Simulation summary

Formula & Space group & System & Theory & Remark & Result & measured \\
\hline
3R-MoSSe & - & - & DFT (LDA) & - & conduction-band effective mass 0.57 m0 & - \\
AlScO$_3$ & C2/m & (001) in-plane biaxial strain of +1.5% & DFT (LDA) & - & calculated electronic band gap 4.00 eV & - \\
MgZn2SeTe2 & P3m1 & - & PET-MAD-S 1.6 (machine-learned potential) & - & E$_f$ -0.81 eV/atom & - \\
Ti$_4$CN$_3$ & R$\bar{3}$m & (0001) in-plane biaxial strain of -3% & GFN1-xTB (tight binding) & - & strain energy 23.17 meV per atom; average in-plane stress (σ$_{xx}$ + σ$_{yy}$)/2 (tensile > 0) -14.12 GPa & - \\
ordered Sc$_{0.5}$In$_{0.5}$N & P$\bar{6}$m2 & ε_[0001] = +1.2%, uniaxial & DFT (PBEsol) & - & a 3.711 Å; lattice parameter c 4.702 Å; crystal density 5.561 g/cm^3; mean NN distance 2.142 Å; shortest center-to-vertex distance in the In coordination polyhedron 2.142 Å; maximum first-shell bond length around indium 2.351 Å & - \\
Zr$_2$PbBaO$_6$ & Pmm2 & (001) in-plane biaxial strain of +3% & DFT (LDA) & doubtful & m$_h$* (harmonic average over directions) 1.639 m0 & - \\
gamma-InSe & R3m & - & PBE+D3(BJ) & - & a 4.038 Å; lattice parameter c 24.92 Å; crystal density 5.487 g/cm^3; mean NN distance 2.662 Å & a = 4.015 Å (rhombohedral), density 5.53 g/cm³ (rhombohedral) \\
InAlP2 & P-4m2 & - & DFT (PBE) & - & a 4.043 Å; lattice parameter c 5.732 Å; crystal density 3.611 g/cm^3; mean NN distance 2.442 Å & - \\
CuPt-ordered InGaP2 & R3m & +3% biaxial strain in the (0001) plane & DFT (PBEsol) & - & cell volume per atom 23.7 Å3/atom & - \\
Ti2TaNbRu4 & P4/mmm & +0.8% biaxial strain in the (001) plane & DFT (PBE) & - & DOS within ~0.2 eV of E$_F$ 0.762 states/eV per atom; average in-plane stress (σ$_{xx}$ + σ$_{yy}$)/2 (tensile > 0) 2.715 GPa & - \\
B1 InN & - & - & rev-vdW-DF2 & - & compression modulus 161 GPa & bulk modulus 163 GPa (rock-salt, high-pressure phase, zero-pressure value, energy-dispersive XRD) \\
rock-salt CrN & - & - & DFT (PBEsol) & not the ground state & compression modulus 202 GPa & bulk modulus 257 GPa (powder, 300 K, synchrotron X-ray diffraction in a large-volume press) \\
Cu2CdSiSe4 & I-4 & - & DFT (PBEsol) & - & calculated electronic band gap 0.42 eV & - \\
ZrSiN$_2$O & P2$_1$ & - & LDA+U & - & calculated lowest direct bandgap 3.248 eV & - \\
cubic perovskite TiPbO$_3$ & - & Pmmm prior to relaxation & DFT (LDA) & - & energy per atom referenced to the Pm$\bar{3}$m structure 0.00 meV per atom & - \\
Zn$_2$Mg$_5$O$_7$ & C2/m & - & DFT (r2SCAN) & - & E$_f$ -2.56 eV/atom & - \\